Calculated properties

[GGA-PBEsol] Y6Zn3AlGa2 in Immm, +3.6% uniaxial strain along [001]: volume = 22.5 Å³/atom
[GGA-PBEsol] Ta4Nb3 in P6/mmm, -2.4% biaxial strain in the (0001) plane (remark: without LO-TO splitting): highest zone-center phonon frequency = 356 cm-1
[HSE06 hybrid DFT] Ga₄Te₃SSe₂ in Cm, no. 8: density = 4.381 g/cm³, mean distance to the nearest neighbour = 2.438 Å, lattice constant a = 13.41 Å, lattice constant b = 7.420 Å, lattice constant c = 7.381 Å, β of the conventional cell = 118.5 °
[GGA-PBEsol] GeSe₂ in Fdd2, no. 43: static dielectric constant = 11.8
[GGA-PBEsol] SrVZnF₆ in P312, no. 149 (remark: without LO-TO splitting): highest zone-center phonon frequency = 433 cm-1
[HLE17] Sr2CaO3 in P-3m1: mean electron effective mass = 0.61 m_e
[r2SCAN meta-GGA] beta-ZrMo₂O₈, -2% strain applied along the [100] axis: lattice constant a = 11.25 Å, lattice constant b = 8.050 Å, lattice constant c = 7.479 Å, density = 4.743 g/cm³, mean distance to the nearest neighbour = 1.827 Å, shortest distance from Mo to its first shell of neighbours = 1.679 Å; vs measured: ZrMo2O8 (C2/c): a = 11.433, b = 7.935, c = 7.46 Å (single crystal, single-crystal diffraction, on the paper's own axes); unstrained ZrMo2O8 (monoclinic, C2/c): density 4.771 g/cm³ (powder, X-ray density, X-ray diffraction)
[DFT-LDA] MgCu₂Ga in P4/mmm, no. 123, +2.4% [100]/[001] shear strain: density of states within about 0.2 eV of the Fermi level = 0.276 states/eV per atom, mean Fermi velocity = 10.70 10⁵ m/s
[GGA-PBEsol] Cs2SrH4 in I4/mmm, on the lattice of Cs2CaH4: static dielectric constant = 12.1
[r2SCAN+rVV10] Hf₂SnSe₄Te₂ in P3m1, no. 156: formation energy = -1.01 eV/atom
[GGA-PBEsol] BaAg₂P₄ in Fddd, no. 70: shear modulus (Hill average) = 11.53 GPa, Young's modulus (Hill average) = 31.77 GPa, Poisson's ratio (Hill average) = 0.378, longitudinal speed of sound in a polycrystal = 3.361 km/s, transverse speed of sound in a polycrystal = 1.487 km/s, elastic Debye temperature = 179.1 K
[SevenNet-l3i5 (machine-learned potential)] CsIrS2 in P-3m1 (remark: without LO-TO splitting): highest zone-center phonon frequency = 313 cm-1
[TASK] LiLa₂NbO₆ in R3, no. 146 (remark: doubtful): mean electron effective mass = 2.32 m_e
[r2SCAN0] BiSeO in I4/mmm, no. 139, -1% strain applied along the [001] axis: computed band gap = 1.82 eV
[HSE06+D3] IrSF in P3m1, no. 156, at a pressure of 2 GPa: computed smallest direct gap = 3.217 eV
[r2SCAN meta-GGA] BaSr2CaTa2O9 in P-3m1 (remark: doubtful): hole mass (harmonic mean over directions) = 1.416 m_e
[HSE06 hybrid DFT] gamma-MoC, (0001) plane strained biaxially by -2%: density of states within about 0.2 eV of the Fermi level = 0.148 states/eV per atom, energy relative to the unstrained cell = 23.66 meV/atom, mean in-plane stress, positive in tension = -19.42 GPa
[GGA-PBEsol] Ag2ZnSiS4 in I-42m: hole mass (harmonic mean over directions) = 0.999 m_e, shear modulus (Hill average) = 22.68 GPa, Young's modulus (Hill average) = 61.67 GPa, elastic constant C11 = 87.90 GPa, elastic constant C12 = 61.34 GPa
[GGA-PBEsol] Mg2AlBiO6 in R3 (remark: doubtful): hole mass (harmonic mean over directions) = 1.921 m_e
[HSE06 hybrid DFT] TiNbC₂ in P6̄m2, no. 187 (remark: without LO-TO splitting): highest zone-center phonon frequency = 677 cm-1
[GGA-PBEsol] AlO in Imm2: mean electronic relative permittivity = 4.447, long-wavelength refractive index (mean over directions) = 2.109
[r2SCAN meta-GGA] Sr₂MnO₂Cl₂ in I4/mmm, no. 139: net magnetic moment = 0.71 μB/atom
[GGA-PBEsol] MgGeAs2 in I-42d: volume = 24.6 Å³/atom
[rSCAN] Rh3Sn in P63/mmc: density of states within about 0.2 eV of the Fermi level = 0.798 states/eV per atom
[GGA-PBEsol] ScGaO3 in R32: static dielectric constant = 18.7
[PBEsol+DMFT] Ti4Pd in I4/mmm: computed band gap = 0.00 eV
[HISS] K₂Li₄BiSb in Pmm2, no. 25 (remark: without LO-TO splitting): highest zone-center phonon frequency = 397 cm-1
[r2SCAN meta-GGA] L12 CrPd₃ in Pm3̄m, no. 221, +2.25% [110]/[001] shear strain (remark: not the ground state; without LO-TO splitting): highest zone-center phonon frequency = 223 cm-1
[r2SCAN+D3(BJ)] SnPtS₂Se₂ in C2/m, no. 12, +1.6% strain applied along the [001] axis: lattice constant a = 13.24 Å, lattice constant b = 3.660 Å, lattice constant c = 6.447 Å, density = 6.356 g/cm³, mean distance to the nearest neighbour = 2.483 Å, shortest distance from S to its first shell of neighbours = 2.415 Å
[HSE12s] SrAgZnSi₂ in I4̄m2, no. 119: computed band gap = 0.00 eV
[SevenNet-0 (machine-learned potential)] Zr₂N in P4₂/mnm, no. 136: volume = 16.2 Å³/atom
[HSE06+D3] 2H-WSe₂, +3% [112̄0]/[0001] shear strain: computed band gap = 1.52 eV; vs measured: unstrained WSe2 (P63/mmc): band gap 1.2 eV (indirect)